Calculations on a two-dimensional structure of ordered Hf$_{0.6}$Zr$_{0.4}$S$_{2}$ (uniaxial Δa/a$_{0}$ = +1.5% at fixed transverse dimensions, with a the shortest lattice vector) with r2SCAN yield a theoretical smallest direct gap of 1.645 eV.

Calculations on TaNbC2 in R-3m with PET-OMat-S (machine-learned potential) (remark: without LO-TO splitting) yield an ω$_{max}$(Γ) of 653 cm-1.

Calculations on a two-dimensional structure of FeMnTe$_{2}$ (uniaxial strain of +2% in the sheet plane, transverse to the shortest primitive vector) with PBEsol yield an electron work function of 4.38 eV.

Calculations on rhombohedral AlSc$_{4}$Y$_{2}$N$_{7}$ in R3m with PET-OMat-S (machine-learned potential) yield an atomic volume of 12.0 A^3/atom.

With SevenNet-l3i5 (machine-learned potential), we obtain for Cu3Au-type AuAg$_{3}$ (in the Ag$_{3}$In lattice) a Voigt–Reuss–Hill shear modulus of 14.50 GPa, a VRH Young's modulus of 40.90 GPa, a C11 of 90.99 GPa, a C12 of 68.39 GPa, a C44 of 17.14 GPa and a ν (Hill average) of 0.410.

Calculations on 2H-gallium arsenide with RPBE yield an atomic volume of 24.7 A^3/atom. Measurements on GaAs (F-43m) find a volume of 22.59 Å³/atom (diffraction).

With PBE+U, we obtain for monoclinic MnSrSi$_{2}$O$_{6}$ in C2/c a lattice parameter along the a axis of 10.13 Å, a unit cell dimension b of 9.528 Å, a cell parameter along the c axis of 5.356 Å and an interaxial angle β in the conventional cell of 104.0 deg.

With PBE, we obtain for VW in Cmmm (-3% biaxial strain in the (001) plane) a theoretical band-gap energy of 0.00 eV.